gas-phase dissociative electron attachment e⁻ + SiPhF2 → SiF2 + Ph⁻ by PBE0-D3(BJ)//ωB97X-D3(BJ) (remark: not checked against measurements) → thermodynamic threshold (T = 0 K) 1.40 eV
wurtzite AlN with Sc on 8.33% of the cation sites, (0001) film at -1% biaxial strain, one quasi-random Al44Sc4N48 cell, uniform polarization reversal through the layered hexagonal structure by r2SCAN meta-GGA (remark: the same calculation in r2SCAN+rVV10 missed its lab check; real films switch at far lower fields) → Ec (intrinsic, max. path slope, forward) 39.2 MV/cm, Ec,int from the path's maximum slope, backward direction 39.3 MV/cm
SiH2N(C(CH3)(NCH3))(CH3) adsorbed on Ir(111) by rev-vdW-DF2 → nearest surface Ir distance from adsorbate N 2.08 Å, nearest surface Ir distance from adsorbate C 2.09 Å, nearest surface Ir distance from adsorbate Si 2.33 Å, longest C–N bond in the adsorbed species 1.53 Å, d(C–C) in the adsorbate 1.52 Å, r(N–Si) within the adsorbate 1.86 Å
InGaZnO4 in the amorphous phase, O atom (bonded to 3 In and 1 Ga; 2.56 Å from the defect) at interstitial H (charge -1; as H on metal; nearest metals In at 1.8 Å, In at 1.8 Å, Ga at 2.7 Å, Ga at 3.1 Å and In at 3.2 Å) by r2SCAN meta-GGA (remark: not checked against measurements; a learned potential made the glass; usually not the lowest form at this charge; without the cell's charged background, about 0.2 eV higher per unit of positive charge; with the core hole its sign may differ) → initial-state O 1s core-level shift (CLS) from the mean O binding energy in the defect-free film -0.29 eV, initial-state O 1s core-level shift (CLS) from the same atom's binding energy in the pristine structure -0.26 eV
unimolecular decomposition TiHCl3⁻ → H⁻ + TiCl3 in vacuum by ωB97M-V//ωB97X-D3(BJ) (remark: not checked against measurements) → 0 K dissociation energy 3.96 eV
TaSi2(10-12), Si-terminated: cyclo[CCCHCHCH]* → CCHCHCHC* by harmonic transition-state theory on rev-vdW-DF2 (remark: this method missed its lab check on barriers) → common logarithm of the rate constant of the back reaction in s⁻¹ at 300 °C 3.8
amorphous In-Ga-Zn oxide (In:Ga:Zn = 2:1:2), O atom (of a hydroxyl; neighbours Zn at 1.96 Å (which has 4 O), Zn at 2.28 Å (5 O), In at 2.53 Å (6 O); H at 0.968 Å; 0.97 Å from the defect) at interstitial H (charge -1; as a hydroxyl; nearest metals Zn at 2.5 Å, In at 2.6 Å, Ga at 2.6 Å, Zn at 2.6 Å and Zn at 2.7 Å) by r²SCAN ΔSCF (remark: a learned potential made the glass; it may ionize in a larger cell; metals trap two of the electrons, and in HSE06 such forms are almost never as stable as charge +1; without the cell's charged background, about 0.2 eV higher per unit of positive charge) → oxygen 1s core-level binding energy minus its mean value in the film without defects 0.50 eV
bond scission in CHC(CH)N* yielding CHCCH* + N* on Si-terminated CoSi2(111) after adsorption of an additional 16.1 Si atoms nm⁻², surface cell area 1.12 nm² by rev-vdW-DF2 (remark: not checked against measurements; the surface itself rearranges; the products may have a lower form, or attract) → reaction energy with each species adsorbed separately -0.31 eV
Sb atom occupying an Ni site in amorphous Zr61Ni39, mean value over the sites sampled by r2SCAN meta-GGA (remark: not checked against measurements; a learned potential made the glass; some hops end in hardly any well; only 2 sites gave a value; sites were chosen for an easy hop of the host's atom) → migration barrier into a neighboring Ni vacancy 0.22 eV
layered hexagonal polymorph of GaN (kept unbuckled) containing 4.17% zinc in its cation sublattice and 4.17% oxygen in its anion sublattice, zero pressure, one Ga46Zn2N46O2 SQS by r²SCAN+rVV10 → Ga effective coordination number 3.5, mean Ga bond length 1.935 Å, Zn effective coordination number 3.4, mean Zn bond length 1.992 Å, N effective coordination number 3.5, mean N bond length 1.937 Å
stepped 4H-SiC(0001) surface with bilayer steps, H-terminated except at the reaction site, reaction C3H8(g) → CH(CH3)2* + H* (dissociative adsorption; CH(CH3)2 goes to the Si atom and H to the C atom) at an atom of a step's edge and a top atom bonded to it (bare C and bare Si), 2.62 nm² surface cell by HSE06-D3(BJ)//r²SCAN+rVV10 (remark: r2SCAN+rVV10 missed its lab check on barriers) → activation energy with respect to the adsorbed reactant 1.14 eV, relative energy of the transition state (zero = separated reactants) 0.66 eV, reverse activation energy 3.49 eV, ΔE‡_overall, largest rise from any state to a subsequent one 1.14 eV
epsilon-Cu3Sn (Pmmn, #59), a < c < b by r2SCAN meta-GGA → a 4.283 Å, b-axis length 5.469 Å, unit-cell edge length c 4.788 Å; vs measured: a = 4.32, b = 5.49, c = 4.74 Å (diffraction, on the paper's own axes)
La2Si2O7 glass, reaction La-O + H2O → La-OH + H-O of one molecule with one La-O bond, at one 2.43 Å bond picked as typical, with the attacked La bonded to 8 O, and the leaving O to 1 Si and 2 La at angles of 108° and 157° to the bond, in the product by r²SCAN+rVV10 (remark: a learned potential made the glass; other bonds change too) → distance between the attacked La and the leaving O 4.03 Å, interatomic distance from the attacked La center to the O of the reacting molecule 2.46 Å, interatomic distance between the reacting molecule's O and the migrating H 1.93 Å, leaving O–transferred H separation 0.99 Å
gas-phase reaction [LaF3]2 → 2 LaF3 by PBE0-D3(BJ) (remark: not checked against measurements) → dissociation enthalpy (T = 298 K) 203.6 kJ mol⁻¹, entropy of reaction at 298 K and 1 bar 173 J/(mol K)
rutile SnO2, H interstitial (H_i), charge +1, Cs symmetry, local vibrational mode: the highest of 3, mainly a stretch of O-H by r2SCAN meta-GGA → fraction of the mode's kinetic energy localized on the defect's H atom 0.94, mode kinetic energy fraction on O at 0.99 Å from the defect's H 0.06, angle between the c axis and the displacement of the defect H atom 90 degrees
Si(110) surface with all other sites capped by H, band of the rock of SiH2 bonded to C and Si (mixed with the motion of the slab's own bonds; one mode per cell) at the reacting site before the step SiH2CH3* → SiH* + CH4(g) (at two bonded surface atoms (Si-SiH2CH3 and Si-H)), cell area 1.3 nm² by DFT (PBEsol) (remark: not checked against measurements; less sure, as it couples to atoms that were held; rough, from few k-points) → IIR per cell (in-plane, x + y) 0.9 km/mol
one Ga interstitial in porous carbon-doped oxide (SiCOH) with a methyl-to-Si ratio of 2/3, q = 0, average of the lowest-energy sites of the cells by r2SCAN meta-GGA (remark: this method missed its lab check; the glass is a bond-switching model) → nearest-neighbor distance of Ga 2.76 Å
reaction Ru(C2H5)Cp(CO)2* → Ru(CH3CH)Cp(CO)2* + H* on Ru(0001) precovered with 1.9 (Cp) per nm², surface cell area 1.59 nm² by harmonic transition-state theory on r²SCAN+rVV10//rev-vdW-DF2 (remark: the same calculation in rev-vdW-DF2 missed its lab check on clean surfaces' barriers; may be too fast, as any rise to the separated fragments isn't counted) → decadic logarithm of the forward rate coefficient in s⁻¹ at 200 °C 9.1, decadic logarithm of the forward rate coefficient in s⁻¹ at 300 °C 9.8, decadic logarithm of the forward rate coefficient in s⁻¹ at 400 °C 10.4, base-10 logarithm of the reaction probability per incident gas molecule at 300 °C, if not blocked by the layer 0.0
trigonal Ni2Al3 (P-3m1, #164), missing Al atom (v_Al) by r2SCAN meta-GGA (remark: not checked against measurements) → ΔVm for basal-plane hops 2.3 Å³, harmonic TST attempt frequency (Vineyard) for basal-plane hops 14 THz, magnitude of the imaginary frequency at the saddle point for basal-plane migration 4.2 THz
transition state in the aqueous cleavage of the Ge-H bond of GeH(SiH3)2-H (a cluster model of SiGe) by HF, 3 further explicit waters, etchant at 1 mol/L, direct path with no adduct; at this point: Ge-F forms, Ge-H breaks and 4 H transfers by B3LYP-D4/C-PCM → Ge–H(leaving group) distance 1.802 Å, magnitude of the imaginary vibrational frequency 1165 cm⁻¹, bond-forming Ge–F distance 2.096 Å, angle between the incoming and leaving groups at the reaction center 175 degrees
reaction [Fe(OH)(H2O)5]²⁺ ⇌ [Fe(OH)2(H2O)4]⁺ + H⁺ in aqueous solution by LC-ωPBE-D3(BJ)/SMD//B3LYP-D4 with no outer waters and a literature proton hydration energy (remark: the same calculation in ωB97M-V/SMD missed its lab check; the method's mean absolute error on like measurements is 4.1 log units) → negative base-10 logarithm of the acid dissociation constant at 25 °C 2.3
gaseous Pd(OAc)2⁺, doublet, cation of: bis(acetato)palladium by ωB97X-D3(BJ) → distance from central Pd to ligand O 2.000 Å, smallest angle subtended at palladium by two bonded oxygen atoms 64 degrees, widest O–Pd–O angle 180 degrees
Y5Si3C (P63/mcm), r2SCAN structure by HSE06 hybrid DFT → Sharvin conductance per unit area through the (0001) plane 0.366 ×10¹⁵ S/m², Sharvin conductance per unit area through the (10-10) plane 0.139 ×10¹⁵ S/m², Sharvin conductance per unit area through the (11-20) plane 0.139 ×10¹⁵ S/m², Sharvin conductance per unit area through the (10-11) plane 0.296 ×10¹⁵ S/m²
one Pt atom on free-standing monolayer 1T-HfSe2 with one Se vacancy in the upper face, where it lands from below by r²SCAN+rVV10 → net atomic charge of Pt from Bader analysis -0.98 e, Hirshfeld moment on Pt 0.00 Bohr magnetons, N↑ − N↓ 0 Bohr magnetons, shortest Pt-Se distance 2.56 Å, shortest Pt-Hf distance 2.58 Å
monoclinic HfO2, Re replacing Hf (Re_Hf), total magnetic moment 2 μB for q = -1 and 3 μB for q = -2 by r2SCAN meta-GGA (remark: a lower electronic state was found; one charge is never the lowest (negative U); the spin is unsure; one vibration describes it poorly; the host also self-traps holes; such values missed their lab check) → emission FWHM at 0 K for hole capture in charge state -2 0.42 eV
(Mg, Hf)-codoped w-AlN with Mg on 25% and Hf on 25% of cation sites, stress-free, single Al24Mg12Hf12N48 special quasirandom structure, lowest-barrier path found without constraints for polarization reversal in 48 formula units by HSE06 on r²SCAN+rVV10 geometries → calculated electronic band gap (at the transition state) 2.33 eV
cubic LiMgPdSb (F-43m, #216), after r2SCAN structural relaxation by r2SCAN meta-GGA (remark: the lattice has imaginary phonons at 295 K in one or more functionals) → Sharvin conductance per unit area through the (001) plane 0.120 ×10¹⁵ S/m², Sharvin conductance per unit area through the (110) plane 0.119 ×10¹⁵ S/m², Sharvin conductance per unit area through the (111) plane 0.120 ×10¹⁵ S/m²
Hf–N bond scission by HF(aq) in the Hf(OH)3-NH2 cluster model of an oxidized Hf nitride surface, 3 additional explicit water molecules, 1 M etchant, pathway in which the metal first binds the incoming group by PBE0-D3(BJ)/SMD//B3LYP-D4 (remark: this method missed its lab check; the metal has fewer neighbors than in many solids, so may react far more easily than its film; the metal may hold too few waters; ωB97M-V's barriers on metals are below measured ones) → Gibbs energy of activation at 25 °C taken as the largest increase from the reactants or any preceding minimum 54.6 kJ mol⁻¹, log₁₀(k_TST/s⁻¹) per bond (25 °C, [etchant] = 1 M) 3.2
cubic Rh (Fm-3m, #225), free-standing (111) nanofilm (thickness 0.66 nm), slab of 3 atomic layers, ordered O adlayer (8 atoms/nm²) on the top surface by r2SCAN meta-GGA (remark: this method missed its lab check on elements' work functions; magnetic here, unlike the bulk, perhaps spuriously) → average work function of the top and bottom surfaces 5.60 eV
a-SiO2 with OH:Si = 1:6 (Si36O75H6 cell), one H2O molecule, one amorphous cell, at its Si12O12 ring bottleneck, nearest atom 2.13 Å from the center in the gas-free matrix, minimum penetrant–matrix distance H–O 1.93 Å by r²SCAN on r²SCAN+rVV10 geometries (remark: not checked against measurements; the glass is a bond-switching model; a lower path may be missing) → activation energy of permeability (peak of the lowest-barrier path across the glass, gas-phase reference) 0.29 eV, migration energy Em (deepest site to the peak of the lowest-barrier path across the glass) 0.86 eV
gaseous TiEtCl, name: chloro(ethyl)titanium by ωB97X-D3(BJ) → net Hirshfeld charge on the Ti atom 0.41 e, ethyl group Hirshfeld charge q(Et) -0.12 e, net Hirshfeld charge on the Cl atom -0.29 e, Hirshfeld atomic spin population of titanium 1.92, spin population (Hirshfeld) of the ethyl fragment 0.06, Hirshfeld atomic spin population of chlorine 0.02
alpha-TeO2 (P41212), As on O's site by DD-RSH-CAM → nearest-neighbor As-O distance (charge state +3) 1.75 Å, off-center displacement of As (charge state +3) 1.03 Å, nearest-neighbor As-Te distance (charge state -1) 2.48 Å, off-center displacement of As (charge state -1) 0.65 Å